{"formula": "aluminum tantalum oxide (AlTaO4)", "sg": "#12", "xc": "DFT-PBE", "shortest distance from Al to its first shell of neighbours [Å]": 1.834, "longest distance from Al to its first shell of neighbours [Å]": 2.000}
{"formula": "Sn2S3Se", "sg": "Pmc21", "case": "-1.2% uniaxial strain along [010]", "xc": "HSE06@PBE", "theoretical smallest direct gap [eV]": 1.498}
{"formula": "vanadium tin platinum sulfide (VSn2PtS8)", "case": "two-dimensional structure, +0.8% biaxial strain in its plane", "xc": "DFT (LDA)", "magnetic moment [μB per atom]": 0.08}
{"formula": "Ta-Nb-Ru compound TaNb2Ru3", "sg": "#123", "case": "-2.4% biaxial strain in the (100) plane", "xc": "DFT (r2SCAN)", "density of states within about 0.2 eV of the Fermi level [states/eV per atom]": 0.996}
{"formula": "Ga-Bi compound GaBi", "sg": "#216", "case": "on the lattice of GaSb", "xc": "DFT (r2SCAN)", "mean distance to the nearest neighbour [Å]": 2.656, "mean distance from the Bi site to its 4 nearest neighbours [Å]": 2.656}
{"formula": "GeSi2O6", "sg": "#5", "case": "+2% biaxial strain in the (001) plane", "xc": "DFT-PBEsol", "electron effective mass [electron masses]": 0.53}
{"formula": "Ta-Nb-W-Mo compound TaNbW2Mo2", "sg": "#38", "case": "-0.8% biaxial strain in the (100) plane", "xc": "DFT-PBEsol", "longest distance from Mo to its first shell of neighbours [Å]": 3.195, "strain normal to the (100) plane [%]": 0.627}
{"formula": "Ti3VSi4", "sg": "Pmmm", "case": "+3% biaxial strain in the (010) plane", "xc": "DFT-PBE", "lattice constant a [Å]": 3.640, "lattice constant b [Å]": 4.067, "lattice constant c [Å]": 7.786, "density [g/cm³]": 4.422, "mean distance to the nearest neighbour [Å]": 2.653, "shortest distance from V to its first shell of neighbours [Å]": 2.639}
{"formula": "vacancy-ordered double perovskite Rb2SnCl6", "case": "-1.5% uniaxial strain along [110]", "xc": "AM05", "volume [Å³ per atom]": 30.3, "measured": "unstrained Rb2SnCl6 (Fm-3m): volume 28.94 Å³/atom (diffraction)"}
{"formula": "Ga3P2N", "sg": "#9", "case": "-1.6% uniaxial strain along [010]", "xc": "DFT-PBEsol", "theoretical smallest direct gap [eV]": 0.953}
{"formula": "SiGe11", "sg": "P3m1", "xc": "Tersoff (force field)", "volume [Å³ per atom]": 22.4}
{"formula": "tantalum tungsten oxide (TaWO4)", "sg": "#113", "xc": "PET-OMat-S (machine-learned potential)", "remark": "doubtful: it relaxed to a cell whose proportions differ from the given one's by over 8%", "shear modulus (Hill average) [GPa]": 77.78, "Young's modulus (Hill average) [GPa]": 207.1, "elastic constant C11 [GPa]": 260.5, "elastic constant C12 [GPa]": 185.0, "elastic constant C13 [GPa]": 155.2, "elastic constant C33 [GPa]": 336.0}